chalcopyrite silver gallium telluride by DFT-PBEsol => formation energy -0.23 eV atom⁻¹; vs measured: formation enthalpy = -140.2 kJ/mol
potassium lead chloride (space group P21/c, No. 14) by DFT-r2SCAN (remark: it relaxed far from the starting structure) => formation energy -1.63 eV atom⁻¹
Nd3Te4 (space group I-43d) by DFT-PBEsol => formation energy -1.46 eV atom⁻¹
pyrite-type silicon diphosphide (space group Pa-3, No. 205) by vdW-DF3-opt2 => formation energy -0.17 eV atom⁻¹
SmCsGeSe4 (space group P212121, No. 19) by r2SCAN+D4 => formation energy -1.36 eV atom⁻¹
GaYBa2Te5 (space group Cmc21, No. 36) by revPBE+D3 => formation energy -1.31 eV atom⁻¹
C16 NiZr2 by PET-OMATPES (a learned potential that was trained on r2SCAN), at its own relaxed structure and not DFT's => formation energy -0.31 eV atom⁻¹; vs measured: formation enthalpy = -112 kJ/mol (powder, calorimetry)
tetragonal spinel lithium zinc niobate by r2SCAN+D4 => formation energy -2.50 eV atom⁻¹
Tl-2212 (Tl-2212) by SCAN => formation energy -1.70 eV atom⁻¹
B1 hafnium carbide by r2SCAN-L => formation energy -1.01 eV atom⁻¹; vs measured: formation enthalpy = -54.2 kcal/mol (298 K)
AgTlSe2 (space group P-31m, No. 162) by vdW-DF-cx => formation energy 0.13 eV atom⁻¹
zirconium triselenide (space group P21/m, No. 11) by rev-vdW-DF2 => formation energy -1.09 eV atom⁻¹
tetragonal thallium indium diselenide by LAK => formation energy -0.73 eV atom⁻¹
InNaSe2 (space group R-3m, No. 166) by SCAN => formation energy -0.96 eV atom⁻¹
Ni2TiAl (space group Fm-3m) by PET-OMat (a learned potential that was trained on PBE), at its own relaxed structure and not DFT's => formation energy -0.63 eV atom⁻¹
cubic silicon diarsenide by SCAN => formation energy 0.03 eV atom⁻¹; vs measured: SiAs2 (Pbam): formation enthalpy = -11.1 kJ/mol (298 K, direct synthesis drop calorimetry)